Simulation summary

crystal  space group  case  experimental value  method  remark  result
Sn4Au  I41/a, No. 88  -  -  HSE06  -  DOS near EF (about ±0.2 eV) 0.441 states/eV per atom
CuBa2P2  Cmc21, No. 36  under +4.5% shear between [100] and [001]  -  optPBE-vdW  -  DOS near EF (about ±0.2 eV) 0.619 states/eV per atom
TiAsSe4  P2/m, No. 10  keeping the TiAsS4 lattice  -  LDA  -  DOS near EF (about ±0.2 eV) 0.421 states/eV per atom
AlPd6Ta  P4/mmm, No. 123  under uniaxial strain of +2% in the [001] direction, other dimensions fixed  -  r²SCAN  -  DOS near EF (about ±0.2 eV) 0.137 states/eV per atom; E(ε) − E(0) 5.230 meV/atom; axial stress under uniaxial loading (tensile positive) 5.515 GPa
TiZrSi  P4/nmm, No. 129  -  -  PBEsol  -  DOS near EF (about ±0.2 eV) 0.709 states/eV per atom
Hf3GeO  Cmcm, No. 63  uniaxial [100] strain of +2.4%  -  r2SCAN+rVV10  -  DOS near EF (about ±0.2 eV) 0.303 states/eV per atom
Ag3CoTi4  P4/mmm, No. 123  -  -  HSE06  -  DOS near EF (about ±0.2 eV) 0.470 states/eV per atom; spin polarisation of the electronic states near the Fermi level 15.88 %; highest spin moment of any atom 1.724 μ_B
ZrSnSe2Te2  Cm, No. 8  -  -  r2SCAN+D3(BJ)  -  DOS near EF (about ±0.2 eV) 0.240 states/eV per atom
GaLa3  P4/mmm, No. 123  -  -  r²SCAN  -  DOS near EF (about ±0.2 eV) 1.324 states/eV per atom; average electron speed at the Fermi level 3.200 10⁵ m/s; Voigt–Reuss–Hill shear modulus 12.45 GPa; polycrystalline Young's modulus (Hill) 32.52 GPa; c11 50.33 GPa; c12 21.16 GPa
LaAs  Pm-3m, No. 221  -  -  r2SCAN+rVV10  -  DOS near EF (about ±0.2 eV) 0.300 states/eV per atom; average electron speed at the Fermi level 4.107 10⁵ m/s
AuPtSb2  P-3m1, No. 164  -  -  r²SCAN  -  DOS near EF (about ±0.2 eV) 0.399 states/eV per atom; average electron speed at the Fermi level 7.090 10⁵ m/s
Ge4Si3C  R3m, No. 160  +3% (11-20) biaxial strain  -  PBEsol  -  DOS near EF (about ±0.2 eV) 0.072 states/eV per atom; E(ε) − E(0) 19.82 meV/atom; mean in-plane normal stress in the tension-positive convention 5.364 GPa
Ga4SbSe3  I4/mmm, No. 139  -  -  r2SCAN+SOC  -  DOS near EF (about ±0.2 eV) 0.328 states/eV per atom
Bi2Se3  R-3m, No. 166  under 2 GPa pressure  -  PBEsol  -  DOS near EF (about ±0.2 eV) 0.246 states/eV per atom
Al2MnV  P4/mmm, No. 123  +1.5% (001) biaxial strain  -  HISS  -  DOS near EF (about ±0.2 eV) 0.404 states/eV per atom; spin polarisation of the electronic states near the Fermi level -62.57 %; highest spin moment of any atom 3.447 μ_B
BaCaTaNbO6  F-43m  +1% uniaxial strain along [001]  -  PBEsol  -  DOS near EF (about ±0.2 eV) 0.254 states/eV per atom; E(ε) − E(0) 1.284 meV/atom; axial stress under uniaxial loading (tensile positive) 3.222 GPa
Al6CuPtIr  P4mm, No. 99  -  -  HSE12s  -  DOS near EF (about ±0.2 eV) 0.330 states/eV per atom
VNiLa2O6  R-3, No. 148  under 1.5 GPa pressure  -  PBEsol  -  DOS near EF (about ±0.2 eV) 0.489 states/eV per atom; spin polarisation of the electronic states near the Fermi level -99.91 %; highest spin moment of any atom 1.389 μ_B
Al2Fe5V  R-3m, No. 166  -  -  BEEF-vdW  doubtful  DOS near EF (about ±0.2 eV) 0.596 states/eV per atom; spin polarisation of the electronic states near the Fermi level 35.00 %; highest spin moment of any atom 2.368 μ_B
Nb2Ta2Ti2C3  C2/m, No. 12  +0.75% (001) biaxial strain  -  rev-vdW-DF2  -  DOS near EF (about ±0.2 eV) 0.553 states/eV per atom; E(ε) − E(0) 2.137 meV/atom; mean in-plane normal stress in the tension-positive convention 2.802 GPa
stannite SnMnCu2S4  I-42m, No. 121  uniaxial [001] strain of +0.5%  unstrained SnMnCu2S4 (I-42m): ordered moment 4.28 μB (single crystal, for Mn, 2 K, single-crystal neutron diffraction)  PBEsol  -  DOS near EF (about ±0.2 eV) 0.154 states/eV per atom; spin polarisation of the electronic states near the Fermi level 26.81 %; highest spin moment of any atom 3.991 μ_B; E(ε) − E(0) 0.051 meV/atom; axial stress under uniaxial loading (tensile positive) 0.226 GPa
Au4HfScSi2  Amm2, No. 38  -0.8% (001) biaxial strain  -  HSE12s+SOC  -  DOS near EF (about ±0.2 eV) 0.220 states/eV per atom
RhLaP  P63/mmc, No. 194  -  -  vdW-DF3-opt2  -  DOS near EF (about ±0.2 eV) 0.911 states/eV per atom; Voigt–Reuss–Hill shear modulus 40.74 GPa; polycrystalline Young's modulus (Hill) 109.9 GPa; c11 202.7 GPa; c12 127.5 GPa; c13 76.44 GPa
Mn2YB6  Immm, No. 71  -  -  LAK  -  DOS near EF (about ±0.2 eV) 0.289 states/eV per atom; spin polarisation of the electronic states near the Fermi level -9.16 %; highest spin moment of any atom 2.269 μ_B